Computed values

HSE06+D3(BJ) gives ScCl₃ (scandium chloride) (R3̄, #148) (+4.5% biaxial strain in the (0001) plane, other dimensions held) a theoretical smallest direct gap of 5.353 eV. WC gives a sheet of AlCl₃ (aluminum chloride) (+1% biaxial strain in its plane) a theoretical smallest direct gap of 5.575 eV. HSE06@PBE gives InGaP2 (P3m1) a theoretical smallest direct gap of 1.353 eV. In the lab, InGaP2 (alloy, F-43m) shows a band gap of 1.9 eV (295 K). PBE gives Al₂SiO₅ (Cmcm, #63) a theoretical smallest direct gap of 5.378 eV. In experiments on Al2SiO5 (Pnma), the band gap is 9.1 eV (single crystal, XPS valence edge plus core-level electron energy loss onset). r2SCAN predicts that ThO2 (Fm-3m) (+2% biaxial strain in the (001) plane) has a theoretical smallest direct gap of 4.862 eV. When unstrained ThO2 (fluorite (cubic), Fm-3m) is measured, the band gap is 5.4 eV (single crystal, spectroscopic ellipsometry). r2SCAN predicts that HgZnSe2 (P3m1) (remark: doubtful: the gap is so narrow that the bands may be crossed or inverted) has a theoretical smallest direct gap of 0.042 eV. r2SCAN predicts that HfZr2TiO8 (Amm2) has a theoretical smallest direct gap of 3.326 eV. WC gives InGa2Al3N6 (P3m1) a theoretical smallest direct gap of 1.121 eV. HSE06@PBE gives SnGe₂Si₃N₈ (Pm, #6) (-2% uniaxial strain along [001]) a theoretical smallest direct gap of 3.912 eV. HSE06@PBE gives SiCO₄ (Cmmm, #65) (at 2 GPa) a theoretical smallest direct gap of 4.382 eV. PBE gives AlBN₂ (R3m, #160) a theoretical smallest direct gap of 3.969 eV. PBEsol predicts that BiSb (bismuth antimonide) (R3m, #160) (remark: doubtful: the gap is so narrow that the bands may be crossed or inverted) has a theoretical smallest direct gap of 0.359 eV. HSE06@PBE gives Cd₂Zn₂PbGeO₈ (Pmm2, #25) (+4.5% shear strain between [100] and [010]) a theoretical smallest direct gap of 1.481 eV. HSE06@PBE predicts that Cd₃ZnTe₄ (cadmium zinc telluride) (Cm, #8) (+3% biaxial strain in the (001) plane, other dimensions held) has a theoretical smallest direct gap of 1.175 eV. r²SCAN+D3(BJ) predicts that SrTiO₃ (strontium titanium oxide) (P6₃/mmc, #194) (+3.6% biaxial strain in the (0001) plane) has a theoretical smallest direct gap of 2.032 eV. Measurements on unstrained SrTiO3 (cubic perovskite, Pm-3m) find a smallest direct gap of 3.75 eV. PBE+D3 gives Sn₃SSe₅ (R3, #146) (+1.5% biaxial strain in the (0001) plane, other dimensions held) a theoretical smallest direct gap of 0.673 eV. Measurements on unstrained Sn3SSe5 (alloy, P-3m1) find an optical gap of 1.41 eV (300 K, piezoreflectance).